Calculated properties

With PET-OMat-S (machine-learned potential), we obtain for beta1-Cu3Al (Fm-3m) a compression modulus of 132 GPa.

Calculations on SnSi5C6 (Cm, no. 8) with GFN1-xTB (tight binding) (remark: without LO-TO splitting) yield an ω_max(Γ) of 798 cm-1.

Calculations on IrCoGe2 (P21) with r²SCAN yield a cell volume per atom of 13.8 Å³/atom.

With PET-OMAD-S (machine-learned potential), we obtain for Co3NiSi8 (C2/m) (+1% uniaxial strain along [010]) a strain energy per atom of 0.854 meV/atom and a uniaxial stress (tension positive) of 2.233 GPa.

With GGA-PBEsol, we obtain for AgPt2AsO4 (Immm, no. 71) a theoretical density of 10.60 g/cm^3, an average nearest-neighbor distance of 1.968 Å, an a of 3.261 Å, a b-axis length of 4.712 Å, a c lattice constant of 12.99 Å and a mean distance between the arsenic site and the 8 closest atoms of 2.395 Å.

With HSE06@PBE, we obtain for K2Hg3Ge2Te8 (C2, no. 5) a computed band gap Eg of 1.24 eV.

With GGA-PBE, we obtain for MnCoPdNi (Pmm2, no. 25) ((010) plane strained biaxially by +2%) a net magnetic moment μ of 1.62 μB/atom.

Calculations on SrFeCO2 (P4/mmm, no. 123) (uniaxial [001] strain of -4.5%) with GGA-PBEsol yield a net magnetic moment μ of 0.33 μB/atom.

Calculations on h-boron nitride ((0001) plane strained biaxially by +1.2%) with HSE06@PBE yield a computed direct band gap of 4.743 eV. In experiments on BN (hexagonal (layered), P63/mmc), the smallest direct gap is 6.42 eV (film, 300 K, photocurrent excitation spectroscopy).

Calculations on Ba2TiSnO6 (P4/mmm, no. 123) ((100) plane strained biaxially by -1.6%) with GGA-PBE yield a c lattice constant of 8.040 Å, a theoretical density of 6.612 g/cm^3, an average nearest-neighbor distance of 2.163 Å, a shortest bond length from Ti to its first coordination sphere of 1.934 Å, a maximum first-shell bond length around titanium of 2.077 Å and a strain perpendicular to the (100) plane of 1.154 %.

Calculations on W2SeTe3 (P3m1) (at 1.5 GPa) with DFT-LDA yield a computed direct band gap of 1.052 eV.

With GGA-PBEsol, we obtain for CuO (P42/mmc) (on the lattice of AgO) a near-Fermi-level density of states (DOS, window half-width ≈ 0.2 eV) of 0.615 states/eV per atom and a Fermi-surface average of vF of 2.799 10⁵ m/s.